Simulation summary

- marcasite-type RuP2 (Pnnm): GGA-PBEsol theoretical band gap 0.5 eV [experiment: optical gap 0.8 eV (298 K)]
- tetragonal RuMoN (I-4m2): GGA-PBE electronic density of states near the Fermi level (within about 0.2 eV) 0.791 states/eV per atom
- hexagonal close-packed Mg: DFT-LDA average volume per atom 22 Å^3/atom [experiment: volume 23.79 Å³/atom (diffraction)]
- LiGa2Ge (Fm-3m): GGA-PBEsol (remark: without LO-TO splitting) highest Γ-point phonon frequency 246 cm-1
- Ti2CuGa (P4/mmm): GGA-PBEsol bulk modulus K 137 GPa
- tetragonal InBN<sub>2</sub> (P-4m2): HSE06@PBE theoretical minimum direct energy gap 1.942 eV
- B1 NaCl, +1.5% isotropic strain within the (001) plane: GGA-PBEsol (remark: doubtful) min. optical phonon freq. at Γ (imag. as negative) 149.7 cm-1
- 2H-ScCuO<sub>2</sub>: revTPSS theoretical band gap 2.4 eV [experiment: ScCuO2 (phase not stated): optical gap 3.3 eV]
- B2 LiAg: MS2 (remark: doubtful) average electron speed at the Fermi level 8.820 10⁵ m/s
- orthorhombic SnSi<sub>3</sub> (Fmm2), +0.5% isotropic strain within the (001) plane: r²SCAN maximum first-shell Si–neighbour separation r<sub>max</sub> 2.630 Å, strain along the (001) plane normal -0.373 %
- tetragonal In<sub>2</sub>GaP<sub>3</sub> (I-4m2), constrained to the In<sub>2</sub>AlP<sub>3</sub> lattice: GGA-PBEsol electron effective mass m* 0.07 m0
- trigonal TiRhAl<sub>2</sub> (P3m1), constrained to the TiAgAl<sub>2</sub> lattice: GGA-PBEsol ab-plane ρ × λ 9.241 10⁻¹⁶ Ω m², c-axis resistivity–mean free path product 12.05 10⁻¹⁶ Ω m²